LiH2N (I-4): theory against experiment

Highest zone-center phonon (calculated without LO-TO splitting)
- calculated, PBE+D3(BJ): 3424 cm⁻¹
- lab: 3310 cm⁻¹ (powder, FT-IR transmission)
- lab: 3332 cm⁻¹ (asymmetric N-H stretch)

Formation energy
- calculated, MACE-MPA-0+D3(BJ) (machine-learned potential): -0.66 eV/atom
- calculated, PBE+D3(BJ): -0.579 eV/atom
- calculated, vdW-DF-C09: -0.671 eV/atom
- calculated, r2SCAN+D3: -0.596 eV/atom
- lab: -182 kJ/mol, or -0.472 eV/atom (formation enthalpy, tetragonal, 298 K)
- lab: -186.3 kJ/mol, or -0.4827 eV/atom (formation enthalpy, powder)

Volume
- calculated, PBE+D3: 7.665 Å³/atom
- calculated, PBE+D3(BJ): 7.436 Å³/atom
- calculated, MACE-MPA-0+D3(BJ) (machine-learned potential): 7.829 Å³/atom
- calculated, vdW-DF-C09: 7.803 Å³/atom
- calculated, r2SCAN+D3: 7.54 Å³/atom
- lab: 8.13 Å³/atom (diffraction)
- lab: 8.15 Å³/atom (diffraction)